Computed values

SevenNet-0 (machine-learned potential) run on RuSbBr6 (No. 162) (remark: doubtful: it includes the strain energy of another functional's geometry) finished: heat of formation = -0.54 eV/atom
MACE-MPA-0 (machine-learned potential) run on RhNiAl2 (No. 123), pressurized to 6 GPa finished: lowest q = 0 optical phonon frequency ν_opt (minus sign if imaginary) = 144.4 cm-1
PBEsol run on Mo3Mn3Pt2 (P-6m2), +2.4% uniaxial strain along [1-100], other dimensions held finished: mean NN distance = 2.570 Å, min. Mo–1NN distance = 2.568 Å, longest Mo–neighbour distance in the first coordination sphere = 2.938 Å
PBE run on GaAlAsSb (No. 160) (remark: without LO-TO splitting) finished: highest phonon wavenumber at q = 0 (without LO–TO splitting) = 314 cm-1
PBEsol+D3(BJ) run on Ga2AlSb3 (No. 156) finished: compression modulus = 57 GPa
PBE+D3(BJ) run on MgSiN2 (P3m1) finished: heat of formation = -0.90 eV/atom
r2SCAN run on TaCuAl (No. 38), pressurized to 2 GPa finished: average DOS within approximately ±0.4 eV of the Fermi level = 0.518 states/eV per atom
PET-OMat-S (machine-learned potential) run on Cs2AgScCl6 (No. 164) (remark: without LO-TO splitting) finished: highest phonon wavenumber at q = 0 (without LO–TO splitting) = 276 cm-1
PBE+U run on CaFeF4 (No. 140) finished: net spin moment = 0.67 Bohr magnetons per atom
PBE run on δ-MoN (P63mc), at 10 GPa finished: unit-cell parameter a = 5.674 Å, c = 5.631 Å, density = 9.302 g/cm3, mean NN distance = 2.134 Å; vs measured: MoN (hexagonal) at ambient pressure: density = 9.2 g/cm³ (298 K); MoN (hexagonal, P63mc) at ambient pressure: a = 5.725, c = 5.608 Å (superstructure cell with doubled axes)
PBE run on MgSiO3 (No. 155), uniaxially strained by -1.2% along [1-100] finished: unit-cell parameter a = 4.856 Å, c = 12.92 Å, density = 3.758 g/cm3, mean NN distance = 1.848 Å, min. Si–1NN distance = 1.810 Å, longest Si–neighbour distance in the first coordination sphere = 1.844 Å; vs measured: unstrained MgSiO3 (phase not stated): density = 3.19 g/cm³ (monoclinic)
PBEsol run on ordered AlP0.6As0.4 (No. 160), uniaxially strained by -1% along [0001] finished: computed smallest direct gap = 2.020 eV
PET-MAD-S 1.6 (machine-learned potential) run on Al4Ga3As7 (No. 160), under +2.25% shear between [1-100] and [0001] finished: E_strained − E_unstrained = 1.324 meV atom⁻¹, shearing stress = 0.822 GPa
GFN1-xTB (tight binding) run on GeSi3C4 (P3m1), -1.5% uniaxial strain along [0001] finished: direction-averaged hole mass m_h (harmonic mean) = 0.800 mₑ, E_strained − E_unstrained = 3.263 meV atom⁻¹, stress along the uniaxial loading direction (positive for tension) = -6.103 GPa
r2SCAN run on NaBaTiBiO6 (No. 216) finished: CBM effective mass = 0.34 mₑ
PBE run on TiRuPtSi2 (No. 119) finished: volume per atom = 15.3 Å³ per atom
PBE run on CoNiC2 (No. 123) finished: average DOS within approximately ±0.2 eV of the Fermi level = 0.668 states/eV per atom, average Fermi velocity = 4.188 10⁵ m/s, spin polarization around the Fermi energy = -23.50 %, highest spin moment of any atom = 0.757 μB
PBE+D3(BJ) run on ZnSe, +3% (111) biaxial strain finished: computed smallest direct gap = 1.004 eV; vs measured: unstrained ZnSe (F-43m): band gap = 2.7 eV (bulk)
revPBE run on VN (P63/mmc), on the lattice of MoN finished: average DOS within approximately ±0.2 eV of the Fermi level = 0.466 states/eV per atom, average Fermi velocity = 2.628 10⁵ m/s
LDA (VWN) run on MgVPCl (P4/mmm), -2.25% biaxial strain in the (001) plane finished: net spin moment = 0.00 Bohr magnetons per atom
PBE run on D03 Fe3Si finished: average DOS within approximately ±0.2 eV of the Fermi level = 0.756 states/eV per atom, average Fermi velocity = 2.565 10⁵ m/s, spin polarization around the Fermi energy = -8.56 %, highest spin moment of any atom = 2.525 μB; vs measured: ordered moment = 1.2 μB (for Fe)
PBE run on Fe2Co3Pt3 (No. 115), -0.8% (001) biaxial strain finished: volume per atom = 13.0 Å³ per atom
r2SCAN+D3(BJ) run on NaSbO3 (Cmcm) (remark: doubtful: it includes the strain energy of another functional's geometry) finished: heat of formation = -1.82 eV/atom
LDA run on HgZnSSe (No. 160), +3% (0001) biaxial strain (remark: doubtful: the gap is so narrow that the bands may be crossed or inverted) finished: computed bandgap = 0.09 eV